GaAlO3 (R3m), on the lattice of InAlO3
functional: MACE-MPA-0 (machine-learned potential)
remark: without LO-TO splitting
ω_max(Γ): 537 cm-1

CdLi3 (No. 225), on the lattice of Li3Pt
functional: DFT-PBE
remark: without LO-TO splitting
ω_max(Γ): 452 cm-1

h-ScN (P63/mmc)
functional: DFT-PBEsol
remark: without LO-TO splitting
ω_max(Γ): 502 cm-1
measured: ScN (Fm-3m): highest zone-centre phonon 340.7 cm⁻¹ (film, spectroscopic ellipsometry)

2H-CuAlO2 (P63/mmc)
functional: DFT-r2SCAN
remark: without LO-TO splitting
ω_max(Γ): 862 cm-1
measured: CuAlO2 (delafossite, R-3m): highest zone-centre phonon 767 cm⁻¹ (powder, Raman spectroscopy)

AgAuBa2Bi2 (No. 187), -2% uniaxial strain along [0001]
functional: PET-OMat-S (machine-learned potential)
remark: without LO-TO splitting
ω_max(Γ): 115 cm-1

gallium mononitride, +3% biaxial strain in the (11-20) plane, other dimensions held
functional: PET-MAD-S 1.6 (machine-learned potential)
remark: without LO-TO splitting
ω_max(Γ): 621 cm-1
measured: unstrained GaN (P63mc): highest zone-centre phonon 692 cm⁻¹ (300 K, inelastic x-ray scattering)

double perovskite Ba2MoNiO6 (No. 225)
functional: DFT-PBE
remark: not the ground state; without LO-TO splitting
ω_max(Γ): 722 cm-1

Ba2HfO6Zr (No. 123)
functional: DFT-PBE
remark: without LO-TO splitting
ω_max(Γ): 750 cm-1